Within BLYP, Fe2Ni (space group I4/mmm) is found to have a theoretical electronic band gap of 0.00 eV.

Within DFT (PBE), CrF7K3 (space group P4/mbm) is found to have a net spin moment of 0.18 μB per atom.

Within DFT (PBE), CoNiRu2Si8 (space group Cm) (remark: doubtful: it includes the strain energy of another functional's geometry) is found to have a formation energy from the elements of -0.40 eV per atom.

B6N5P (space group P-62m) was studied in rev-vdW-DF2, where its formation energy from the elements equals -0.88 eV per atom.

CdMnSSe (space group P3m1) (opposite spins on successive (0001) layers) was studied in vdW-DF-C09, where its max. atomic spin moment ms equals 4.505 μ_B.

Within PBE+U, InFeF4 (space group C2/c) is found to have a max. atomic spin moment ms of 4.400 μ_B.

Ba2NbO6Zr (space group P4/mmm) was studied in SevenNet-l3i5 (machine-learned potential), where its stiffness matrix element C44 equals 63.60 GPa, its Voigt-Reuss-Hill Poisson ratio ν_VRH equals 0.283, its isotropic aggregate VP equals 6.384 km/s, its isotropic aggregate VS equals 3.512 km/s and its elastic Debye temperature θD equals 473.7 K.

When PbSe (Fm-3m) is measured, the volume is 28.71 Å³/atom (diffraction). rock-salt lead(II) selenide was studied in PW91, where its cell volume per atom equals 29.8 Å³ per atom.

N6Nb3TaV2 (space group P3m1) ((0001) plane strained biaxially by +1.5%) was studied in LDA (VWN), where its DOS within ~0.4 eV of EF equals 0.205 states/eV per atom.

Within PBE0, GeSi3 (space group Cm) (+1% uniaxial strain along [001]) is found to have a theoretical electronic band gap of 1.60 eV.

AgAuNi2 (space group Pmm2) (-2% [100] uniaxial strain) was studied in DFT (PBEsol), where its DOS within ~0.2 eV of EF equals 1.169 states/eV per atom, its Fermi velocity averaged over the Fermi surface equals 2.373 10⁵ m/s, its DOS spin polarization near EF equals -57.40 %, its max. atomic spin moment ms equals 0.334 μ_B, its energy relative to the unstrained structure equals 3.054 meV per atom and its uniaxial tensile stress (negative in compression) equals -3.644 GPa.

CuLiO6Ta2 (space group R3) was studied in WC (remark: doubtful: it includes the strain energy of another functional's geometry), where its formation energy from the elements equals -2.39 eV per atom.

In the lab, FePt (CuAuI type, P4/mmm) shows an ordered moment of 2.8 μB (for Fe, 300 K, atomically ordered). iron platinum (space group Pm-3m) was studied in DFT (r2SCAN) (remark: not the ground state), where its DOS within ~0.2 eV of EF equals 1.079 states/eV per atom, its Fermi velocity averaged over the Fermi surface equals 3.828 10⁵ m/s, its DOS spin polarization near EF equals -72.82 % and its max. atomic spin moment ms equals 3.195 μ_B.

yttrium trifluoride (space group Pm-3m) was studied in DFT (PBE), where its theoretical min. direct gap equals 7.598 eV.

Within PBEsol+D3(BJ), Al4As3P (space group Pmm2) ((001) plane strained biaxially by -1.6%) (remark: doubtful) is found to have a mh* (harmonic average over directions) of 0.418 m0.

AlCdInO4 (space group R3m) was studied in SevenNet-0 (machine-learned potential), where its bulk modulus equals 146 GPa.